First-principles data

With rev-vdW-DF2, we obtain for tetragonal triiron phosphide (I-4) an atomic volume of 11.0 Å³/atom. When Na2SiO3 (Cmc21) is measured, the volume is 12.58 Å³/atom (diffraction). Calculations on orthorhombic sodium metasilicate (Cmc2_1) with rev-vdW-DF2 yield an atomic volume of 13.0 Å³/atom. With DFT-LDA, we obtain for orthorhombic tungsten telluride an atomic volume of 24.7 Å³/atom. In the lab, Sn2ZnNa2S6 (Fdd2) shows a volume of 25.28 Å³/atom (293 K, diffraction). Calculations on orthorhombic Sn2ZnNa2S6 (Fdd2) with SCAN yield an atomic volume of 25.6 Å³/atom. Experiment gives SnVFe2 (Fm-3m) a volume of 13.23 Å³/atom (diffraction). With DFT-LDA, we obtain for cubic SnVFe2 (Fm-3m) an atomic volume of 12.6 Å³/atom. With HSE06+D3, we obtain for CeNiC2 (Amm2) an atomic volume of 12.9 Å³/atom. Measurements on FeK2Ge3Se8 (P21) find a volume of 28.22 Å³/atom (153 K, diffraction). Calculations on monoclinic FeK2Ge3Se8 (P2_1) with PBE+U yield an atomic volume of 31.3 Å³/atom. Experiment gives ZrCa3Si2O9 (P21/c) a volume of 13.05 Å³/atom (diffraction). With DFT (PBE), we obtain for baghdadite (ZrCa3Si2O9) an atomic volume of 13.4 Å³/atom. As measured, SiS2 (Ibam) has a volume of 24.65 Å³/atom (diffraction). Calculations on orthorhombic SiS2 (Ibam) with MACE-MPA-0 (a learned potential that was trained on PBE), at its own relaxed structure and not DFT's yield an atomic volume of 29.4 Å³/atom. Experimentally, Pb (Fm-3m) has a volume of 30.33 Å³/atom (diffraction). Calculations on cubic metallic lead (Fm-3m) with revPBE+D3 yield an atomic volume of 30.1 Å³/atom. Experimentally, TlI (Pm-3m) has a volume of 36.99 Å³/atom (diffraction). With revPBE, we obtain for CsCl-type thallous iodide an atomic volume of 42.5 Å³/atom. Measurements on TlSbS2 (P-1) find a volume of 26.66 Å³/atom (diffraction). With vdW-DF3-opt2, we obtain for weissbergite (thallium antimony sulfide) (P-1) an atomic volume of 26.7 Å³/atom. Experiment gives CrB (Cmcm) a volume of 8.50 Å³/atom (diffraction). With optB86b-vdW, we obtain for orthorhombic chromium monoboride an atomic volume of 8.3 Å³/atom. When KBr (Fm-3m) is measured, the volume is 35.69 Å³/atom (diffraction). Calculations on B1 potassium bromide with PBE0 yield an atomic volume of 37.0 Å³/atom. Experiment gives Na3VB6O13 (P212121) a volume of 10.77 Å³/atom (273 K, diffraction). With r2SCAN meta-GGA, we obtain for Na3VB6O13 (P212121) an atomic volume of 10.6 Å³/atom. Experimentally, Mg2Sn (Fm-3m) has a volume of 25.80 Å³/atom (diffraction). Calculations on cubic magnesium stannide with optB88-vdW yield an atomic volume of 26.0 Å³/atom. Calculations on hexagonal Co3Nb (P6_3mc) with RPBE yield an atomic volume of 12.7 Å³/atom. With OFR2, we obtain for L12 Mn3Ir (Pm-3m) an atomic volume of 12.3 Å³/atom. Experiment gives NaSbS2 (P-1) a volume of 23.95 Å³/atom (diffraction). Calculations on monoclinic sodium antimony disulfide with DFT (PBE) yield an atomic volume of 24.8 Å³/atom. As measured, LiMgPO4 (Pnma) has a volume of 10.05 Å³/atom (diffraction). Calculations on olivine-type lithium magnesium phosphate with revPBE+D3 yield an atomic volume of 9.9 Å³/atom. Measurements on Cs5P5Se12 (P-4) find a volume of 33.46 Å³/atom (292 K, diffraction). With BLYP, we obtain for tetragonal Cs5P5Se12 (P-4) an atomic volume of 40.9 Å³/atom. In experiments on CuAlSe2 (I-42d), the volume is 21.54 Å³/atom (diffraction). With r²SCAN+D3, we obtain for chalcopyrite copper aluminium diselenide (I-42d) an atomic volume of 21.3 Å³/atom. With MS2, we obtain for chromium aluminum carbide MAX phase an atomic volume of 11.2 Å³/atom. Experimentally, ReSi (P213) has a volume of 13.61 Å³/atom (diffraction). With r²SCAN0, we obtain for ReSi (P213) an atomic volume of 13.3 Å³/atom. Experimentally, Fe4Bi2O9 (Pbam) has a volume of 13.34 Å³/atom (diffraction). With DFT (PBE), we obtain for mullite-type Fe4Bi2O9 an atomic volume of 14.0 Å³/atom. With r²SCAN+D3, we obtain for ScAg2 (I4/mmm) an atomic volume of 18.1 Å³/atom. Calculations on monoclinic Pb3BiP3O12 (Cc) with SCAN yield an atomic volume of 14.7 Å³/atom. As measured, CdGa2S4 (I-4) has a volume of 22.37 Å³/atom (diffraction). With B3LYP, we obtain for defect chalcopyrite CdGa2S4 (I-4) an atomic volume of 24.3 Å³/atom. Experimentally, UO3 (Pm-3m) has a volume of 18.06 Å³/atom (diffraction). With MS2, we obtain for beta-uranyl oxide an atomic volume of 15.2 Å³/atom. In the lab, Cu3PS4 (Pmn21) shows a volume of 17.52 Å³/atom (diffraction). Calculations on enargite-type copper thiophosphate with r²SCAN0 yield an atomic volume of 17.4 Å³/atom. In the lab, AlOCl (Pmmn) shows a volume of 16.71 Å³/atom (diffraction). With DFT (PBEsol), we obtain for AlOCl (Pmmn) an atomic volume of 15.9 Å³/atom. In experiments on Ru2Ge3 (P-4c2), the volume is 14.76 Å³/atom (diffraction). With DFT (PBEsol), we obtain for tetragonal Ru2Ge3 (P-4c2) an atomic volume of 15.1 Å³/atom.